First-principles data

When tetragonal In8AuAg3 [I4122] is calculated with HSE12 (remark: doubtful: it includes the strain energy of another functional's geometry), the E − E(P422 ordering) is 0.117 meV per atom.

We ran r2SCAN on KNaSr2Cl6 [R3] (+1.5% uniaxial strain along [11-20]) and found that its effective mass of electrons is 0.45 m0.

We ran PBEsol on orthorhombic Sc2SbTe [Pmmn] (using the Sc2SbSe cell parameters) and found that its calculated E_gap is 0.00 eV.

We ran PBEsol on Hf6NO [P-3] (+1% biaxial strain in the (0001) plane) and found that its atomic volume is 17.1 Å3/atom.

When monoclinic C12H16CdN2O8 [C2/m] is calculated with HSE06+D3(BJ), the calculated E_gap is 4.93 eV.

When CaLiSeF [P4/nmm] is calculated with WC, the lowest Γ-point phonon frequency excluding acoustic modes (imaginary reported as negative) is 90.08 cm^-1.

We ran PET-OMat-S (machine-learned potential) on MnAgIn2Te4 [I-42m] (-1.5% biaxial strain in the (001) plane) and found that its elastic strain energy is 1.381 meV per atom and its avg. in-plane stress (+ = tension) is -0.413 GPa.

When rhombohedral TiNiO3 [R32] (-4.5% equibiaxial strain in (0001), other strain components zero) is calculated with HSE06 (remark: not the ground state), the maximum spin magnetic moment on a single atom is 1.662 μ_B. Experimentally, unstrained TiNiO3 (R-3) has an ordered moment of 2.25 μB (powder, for Ni, neutron diffraction).

When tetragonal TiHfCa2O6 [I4/m] (under uniaxial strain of +2.4% in the [100] direction) is calculated with RS-DDH, the calculated minimum direct band gap is 4.732 eV.

When orthorhombic AlIn2P3 [Imm2] is calculated with r2SCAN (remark: without LO-TO splitting), the highest-frequency Γ mode without LO–TO splitting is 422 cm^-1.

When MgGeO3 ilmenite (under uniaxial strain of -1% in the [0001] direction) is calculated with PBEsol, the atomic volume is 9.7 Å3/atom. In the lab, unstrained MgGeO3 (R-3) shows a volume of 9.67 Å³/atom (diffraction).

When cubic InSc3 [Pm-3m] is calculated with LDA, the incompressibility is 72 GPa.

We ran r2SCAN on Zn7InN2 [P4/mmm] (on the lattice of Mn7InN2) (remark: doubtful) and found that its electronic DOS in a window of about ±0.2 eV centered on the Fermi energy is 0.220 states/eV per atom.

When monoclinic Zn2HgCdTe4 [Pm] (+2.4% equibiaxial strain in (001), other strain components zero) is calculated with r2SCAN (remark: doubtful: two programs disagree under PBEsol), the elastic strain energy is 10.91 meV per atom.

When orthorhombic SnO [Pca21] (under uniaxial strain of -1.5% in the [100] direction) is calculated with LAK, the effective mass of electrons is 0.46 m0.

When trigonal BAl5N5Sb [P3m1] is calculated with r2SCAN+rVV10, the E_form is -1.10 eV atom⁻¹.

When rhombohedral GaNi3Ca2 [R-3m] is calculated with r2SCAN, the E_form is -0.27 eV atom⁻¹.

We ran HSE06 on Ni3RhPt2 [P3m1] and found that its atomic volume is 13.5 Å3/atom.

We ran rVV10 on tetragonal Y2ZnSiN4 [I-42m] and found that its calculated minimum direct band gap is 1.490 eV.

When monoclinic Pt3Fe2Mn2 [Cm] (using the Mn2Fe2Co3 cell parameters) is calculated with r2SCAN, the net magnetic moment μ is 1.81 Bohr magnetons per atom.

When cubic Pd7Ge [Fm-3m] is calculated with optB88-vdW (remark: doubtful: it includes the strain energy of another functional's geometry), the E_form is -0.18 eV atom⁻¹.

We ran PET-OMat-S (machine-learned potential) on CoN [F-43m] and found that its atomic volume is 9.6 Å3/atom.

We ran HSE06 on cubic AlTaK2O6 [Fm-3m] (under uniaxial strain of -1.5% in the [001] direction) and found that its electronic DOS in a window of about ±0.2 eV centered on the Fermi energy is 0.433 states/eV per atom, its elastic strain energy is 2.190 meV per atom and its tension-positive uniaxial stress is -4.083 GPa.

We ran PBEsol on orthorhombic Cu3AuSr4 [Pmm2] and found that its calculated E_gap is 0.00 eV.